| formula | space group | system | measured | functional | remark | result |
|---|---|---|---|---|---|---|
| GeSb2Te4 | R3m | - | - | rVV10 | - | wavenumber of the lowest-lying optical phonon at the Brillouin zone centre (negative if imaginary) 33.71 cm⁻¹ |
| WMo3Te8 | Pmm2 | +2% biaxial strain in the (010) plane | - | rev-vdW-DF2 | - | longest center-to-vertex distance in the Te coordination polyhedron 2.751 Å; out-of-plane strain normal to (010) -1.035 % |
| trigonal Zr3C2N | P-31m, trigonal | - | - | DFT (PBEsol) | - | D(E) averaged from about 0.4 eV below to about 0.4 eV above E_F 0.324 states/eV per atom; energy relative to the P6322 ordering 5.254 meV atom⁻¹ |
| SrPbTi2O6 | P4/mmm | +0.75% biaxial strain in the (001) plane | - | DFT (r2SCAN) | - | out-of-plane strain normal to (001) -0.517 % |
| orthorhombic Al4As3Sb | Pmm2, orthorhombic | - | - | LAK | - | shear modulus (VRH average) 43.78 GPa; modulus of elasticity (Hill average) 107.7 GPa |
| tetragonal Cd2SSe | P-4m2, tetragonal | - | - | PET-MAD-S 1.6 (machine-learned potential) | - | V/N 27.0 A^3/atom |
| Ruddlesden-Popper Sr2SnO4 | I4/mmm | -2.4% biaxial strain in the (100) plane | unstrained Sr2SnO4 (I4/mmm): a = 4.053, c = 12.6 Å (powder XRD) | DFT (PBEsol) | - | c 12.25 Å; ρ_calc 5.935 g cm⁻³; average nearest-neighbor distance ⟨d_NN⟩ 2.104 Å; smallest first-neighbour distance of strontium 2.316 Å; longest center-to-vertex distance in the Sr coordination polyhedron 2.316 Å; out-of-plane strain normal to (100) 1.431 % |
| rhombohedral Al4GaPAs4 | R3m, rhombohedral | +2% biaxial strain in the (0001) plane | - | PET-OMat-S+D3(BJ) (machine-learned potential) | - | V/N 22.9 A^3/atom |
| monoclinic IrTi5Hf2Si8 | Pm, monoclinic | +1.2% biaxial strain in the (010) plane | - | r2SCAN+SOC | - | D(E) averaged from about 0.4 eV below to about 0.4 eV above E_F 0.455 states/eV per atom |
| molybdenum(IV) telluride | - | 2D slab, +1.5% uniaxial strain in its plane, at right angles to a shortest lattice vector | - | HSE06@PBE | - | electron affinity (EA) 3.31 eV |
| Ga2AlP2As | P3m1 | - | - | DFT (PBE) | - | a-axis lattice constant 3.948 Å; c 9.676 Å; ρ_calc 3.856 g cm⁻³; average nearest-neighbor distance ⟨d_NN⟩ 2.401 Å |
| Li3Ag3Sn2 | Pmm2 | -1.5% biaxial strain in the (001) plane | - | DFT (PBE) | - | D(E) averaged from about 0.2 eV below to about 0.2 eV above E_F 0.273 states/eV per atom; strain energy E_s 2.526 meV atom⁻¹; direction-averaged in-plane stress σ_ip (positive for tension) -1.455 GPa |
| monoclinic VNaRb2O4 | P21/m, monoclinic | - | - | PBE+U | - | calculated lowest unoccupied minus highest occupied band energy on the Brillouin-zone sampling grid (can exceed the band gap, 0 if smaller than 0.1 eV) 4.03 eV |
| tetragonal HfBa3O5 | I4/mcm, tetragonal | - | - | DFT (LDA) | - | shear modulus (VRH average) 36.73 GPa; modulus of elasticity (Hill average) 94.97 GPa; elastic constant C11 122.6 GPa; elastic constant C12 34.78 GPa; elastic constant C13 60.82 GPa |
| NiAuSn8 | C222 | +3% uniaxial strain along [001] | - | DFT (PBE) | - | a-axis lattice constant 6.484 Å; cell parameter along the b axis 11.56 Å; c 6.755 Å; ρ_calc 7.904 g cm⁻³; average nearest-neighbor distance ⟨d_NN⟩ 2.771 Å; smallest first-neighbour distance of gold 2.941 Å |
| VAsBr | - | 2D slab | - | DFT (PBEsol) | doubtful | work function 4.07 eV |